{"compound": "Au₂PdSn", "space_group": "R3m, No. 160", "method": "TM", "N(E) within ~0.2 eV of E_F [states/eV per atom]": 0.408, "⟨v_F⟩ [10⁵ m/s]": 8.215}
{"compound": "V₂NbRu", "space_group": "P4/mmm, No. 123", "method": "optPBE-vdW", "calculated band-gap energy [eV]": 0.00}
{"compound": "chalcopyrite CuInTe₂", "method": "DFT (LDA)", "wavenumber of the lowest-lying optical phonon at the Brillouin zone centre (negative if imaginary) [cm-1]": 46.56}
{"compound": "wurtzite ZnSe", "space_group": "P6₃mc, No. 186", "system": "+2% uniaxial strain along [1-100]", "method": "DFT-r2SCAN", "ΔE vs. the undeformed cell [meV/atom]": 2.290, "tension-positive uniaxial stress [GPa]": 1.627}
{"compound": "AuSn", "space_group": "I4/mmm", "method": "WC", "volume per atom [A^3/atom]": 22.6, "expt.": "AuSn (P63/mmc): volume 22.35 Å³/atom (diffraction)"}
{"compound": "Sc₂AlN", "space_group": "P6₃/mmc, No. 194", "method": "N12", "ΔE_f [eV atom⁻¹]": -1.06}
{"compound": "NiS", "space_group": "R-3m", "method": "r²SCAN+rVV10", "wavenumber of the lowest-lying optical phonon at the Brillouin zone centre (negative if imaginary) [cm-1]": 147.7}
{"compound": "BaCdSn₂Te₄", "space_group": "P2/m, No. 10", "method": "DFT-r2SCAN", "average nearest-neighbor distance at the 6-coordinate Cd site [Å]": 3.196}